Calculated properties

With r2SCAN, we obtain for magnesium cadmium zinc selenide (Mg₂CdZnSe₄) [C2/m] a formation enthalpy of -1.00 eV/atom.
Calculations on Sb3AlP4 [Pmm2] with PBE yield a volume of 22.7 A^3/atom.
With SevenNet-0 (machine-learned potential), we obtain for intermetallic WMoCo₆ [P6̄m2] a volume of 11.6 A^3/atom.
With r²SCAN+D3(BJ), we obtain for HfTiSe₂Te₂ [P3m1] a unit-cell edge length a of 3.759 angstrom, a c-axis lattice parameter of 12.87 angstrom, a ρ_calc of 6.747 g/cm3, an average distance from each atom to its closest neighbor of 2.676 angstrom and an average nearest-neighbor distance around Te (CN = 3) of 2.833 angstrom.
Calculations on intermetallic CoNiTa₄ [P4/mmm] (1 + 1 superlattice) with PBEsol yield a D(E) averaged from about 0.4 eV below to about 0.4 eV above EF of 1.161 states/eV per atom, a spin polarisation in the vicinity of the Fermi level of 5.85 % and a largest single-site spin moment (m_max) of 0.652 μ_B.
With PBEsol, we obtain for SnSi2GeO8 [P-4m2] (2 + 2 superlattice) a volume of 20.6 A^3/atom.
Calculations on gallium phosphide with r2SCAN yield a volume of 20.3 A^3/atom. As measured, it has a volume of 20.24 Å³/atom (diffraction).
With PBEsol, we obtain for calcium hydride [Fm3̄m] a volume of 12.9 A^3/atom. Experimentally, CaH2 (Pnma) has a volume of 12.23 Å³/atom (293 K, diffraction).
With PBE+D3(BJ), we obtain for an isolated sheet of tin disulfide (two layers, parallel, S over Sn) a unit-cell edge length a of 3.659 angstrom, an average distance from each atom to its closest neighbor of 2.579 angstrom, a separation of the outermost nuclei along the surface normal of 8.905 angstrom and a vertical separation of the two layer centers of 5.943 angstrom.
With LDA, we obtain for intermetallic MnFe₃Pt₂Co₂ [Amm2] a D(E) averaged from about 0.4 eV below to about 0.4 eV above EF of 1.185 states/eV per atom, a spin polarisation in the vicinity of the Fermi level of -16.32 % and a largest single-site spin moment (m_max) of 3.092 μ_B.
Calculations on MoGeSi [I4mm] with PBEsol yield a unit-cell edge length a of 3.245 angstrom, a c-axis lattice parameter of 8.010 angstrom, a ρ_calc of 7.742 g/cm3, an average distance from each atom to its closest neighbor of 2.618 angstrom and an average nearest-neighbor distance around Mo (CN = 10) of 2.653 angstrom.
Calculations on RbLaHfZrO₆ [Amm2] (2 + 2 superlattice) with PBEsol yield a hole eff. mass (directional harmonic avg.) of 1.429 m_e.
Calculations on an isolated sheet of BiSbSe₂Te (two layers, turned 180°, Se over Te) with r²SCAN+D3(BJ) (remark: doubtful) yield an electron affinity (EA) of 4.57 eV.
Calculations on Sc₂InGaAl₂N₆ [P4mm] (1 + 1 superlattice) with PBEsol yield a formation enthalpy of -1.04 eV/atom.
Calculations on intermetallic Y₂MnNiCo₂ [Pmna] (2 + 2 superlattice) with PBEsol yield a formation enthalpy of -0.18 eV/atom.
With PBE, we obtain for PdAs2 [C2/c] a hole eff. mass (directional harmonic avg.) of 0.201 m_e, a GH of 37.86 GPa, a polycrystalline Young's modulus (Hill) of 97.01 GPa, a polycrystalline Poisson's ratio ν (Hill average) of 0.281, a polycrystalline longitudinal sound velocity of 4.260 km s⁻¹ and a S-wave velocity of the polycrystalline material of 2.350 km s⁻¹.
With PET-OMat-S (machine-learned potential), we obtain for SnCdSeS [R3m] (1 + 1 superlattice) a volume of 24.5 A^3/atom.
With AM05, we obtain for vanadium niobium nitride (VNbN₂) [P6̄m2] a formation enthalpy of -1.45 eV/atom.
Calculations on an isolated sheet of hafnium disulfide (two layers, parallel, S over S) with HSE06@PBE yield an ionization energy of 6.87 eV.
Calculations on barium palladium arsenide (BaPd₂As₂) [C2/m] with revPBE (remark: doubtful: it includes the strain energy of another functional's geometry) yield a formation enthalpy of -0.69 eV/atom.
With PBE+D3(BJ), we obtain for VSnS4 [P-3m1] a unit-cell edge length a of 3.476 angstrom, a c-axis lattice parameter of 11.24 angstrom, a ρ_calc of 4.204 g/cm3, an average distance from each atom to its closest neighbor of 2.471 angstrom and an average nearest-neighbor distance around S (CN = 3) of 2.471 angstrom.
With PBE, we obtain for intermetallic Mn₃Cu₃Sn₂ [P3̄m1] (2 + 2 superlattice) a calculated VBM–CBM gap of 0.00 eV.
With r2SCAN, we obtain for an isolated sheet of BiSbSe₃ (remark: doubtful) an electron affinity (EA) of 4.92 eV.
Calculations on Ta₂ZrNbSi₃Ge [Pm] (1 + 1 superlattice) with PBEsol yield a volume of 16.4 A^3/atom.